First-principles data

Compound, Space group, Method, Mean atomic volume [Å3/atom], lab value
Li-Ag-Bi compound Li2AgBi, "Cmcm, No. 63", MACE-MPA-0 (machine-learned potential), 21.7, Li2AgBi (F-43m): volume = 19.10 Å³/atom (diffraction)